DFT results

Compound; Space group; Case; Functional; Remark; Result; lab value
ordered In0.5Al0.5P; No. 115; -; DFT-PBEsol; -; computed band-gap energy 1.33 eV; In0.5Al0.5P (zincblende random alloy, F-43m): smallest direct gap 2.6 eV (film, low-temperature optical absorption)
TiNb2Ga; No. 131; lattice parameters set to TiNb2Sn values; optB88-vdW; -; density of states N(E) averaged over approximately E_F ± 0.2 eV 1.517 states/eV per atom; -
Pt3Te2Se4; No. 8; -; rVV10; -; E_f -0.34 eV/atom; -
tantalum(V) oxide; No. 59; -3% strain applied along the [010] axis; GW (G0W0 from r2SCAN); -; computed E_g (direct) 4.751 eV; unstrained Ta2O5 (Amm2): band gap 4.0 eV (powder, diffuse reflectance)
MgCd2S2Se; Imm2; at 3 GPa; DFT-HSE06; without LO-TO splitting; highest optical phonon frequency at Γ 361 1/cm; -
NiAsTe; No. 31; lattice parameters set to NiAsSe values; DFT-PBEsol; without LO-TO splitting; highest optical phonon frequency at Γ 318 1/cm; -
VCo3S4; No. 215; -; DFT-PBEsol; -; E_f -0.61 eV/atom; -
InB3As4; No. 160; at 10 GPa; HSE12; -; density of states N(E) averaged over approximately E_F ± 0.2 eV 0.124 states/eV per atom; -
AsSe3S2F; P1; -; rVV10; -; "hole effective mass (harmonic mean over directions) 0.717 m0; shear modulus (VRH average) 7.83 GPa; polycrystalline Young's modulus (Hill) 20.42 GPa; highest Gamma-point phonon wavenumber of the calculated cell 458.7 1/cm; ν_VRH 0.304"; -
Cs2TiSe3; Cmcm; +1% biaxial strain in the (010) plane; DFT-PBEsol; without LO-TO splitting; highest optical phonon frequency at Γ 353 1/cm; -
Al2SSe2; No. 44; -; PBEsol+D3; -; cell volume per atom 23.0 A^3/atom; -
Ta2AgPd3; No. 6; -; DFT-r2SCAN; -; "density of states N(E) averaged over approximately E_F ± 0.4 eV 0.626 states/eV per atom; shear modulus (VRH average) 69.31 GPa; polycrystalline Young's modulus (Hill) 186.9 GPa; highest Gamma-point phonon wavenumber of the calculated cell 199.7 1/cm; ν_VRH 0.348; longitudinal acoustic velocity (polycrystalline average) 4.662 km/s"; -
TiIrPt2; No. 123; -; SOGGA; -; density of states N(E) averaged over approximately E_F ± 0.4 eV 0.489 states/eV per atom; -
SnGeS4; I-4; -; PET-OMAD-S (machine-learned potential); -; cell volume per atom 25.5 A^3/atom; -
Ba2MgSeO6; No. 225; -; DFT-PBEsol; doubtful: two programs disagree under PBEsol; computed band-gap energy 0.85 eV; -
1T-titanium disulphide; No. 164; +2% strain applied along the [11-20] axis; r2SCAN+D3(BJ); -; cell volume per atom 19.3 A^3/atom; unstrained TiS2 (P-3m1): volume 18.96 Å³/atom (diffraction)
Rb2HfCl2Br4; C2/m; -; PET-MAD-S 1.6+D3(BJ) (machine-learned potential); -; cell volume per atom 31.4 A^3/atom; -
Cd4PbS5; No. 139; -; PET-MAD-S 1.6 (machine-learned potential); -; bulk elastic modulus 70 GPa; -
copper indium ditelluride; No. 122; -3% strain applied along the [100] axis; PET-OMAD-S (machine-learned potential); -; "ΔE vs. the undeformed cell 2.392 meV/atom; applied uniaxial stress (σ > 0 for tension) -0.817 GPa"; -
NiAs-type PtSn; No. 194; (11-20)-plane biaxial strain: +0.8%; PET-OMAD-S (machine-learned potential); without LO-TO splitting; highest optical phonon frequency at Γ 178 1/cm; -
ordered Mg0.5Zn0.5S0.5Se0.5; No. 9; -; DFT-r2SCAN; -; computed band-gap energy 2.92 eV; -
TaW2Nb2; No. 139; -; DFT-PBEsol; -; resistivity ρ at 300 K 8.4 uOhm cm; -
Ru2AgGa4; No. 139; -; HISS+SOC; -; cell volume per atom 15.4 A^3/atom; -
CsK2BiF6; No. 146; -; DFT-PBEsol; -; static relative permittivity 6.8; -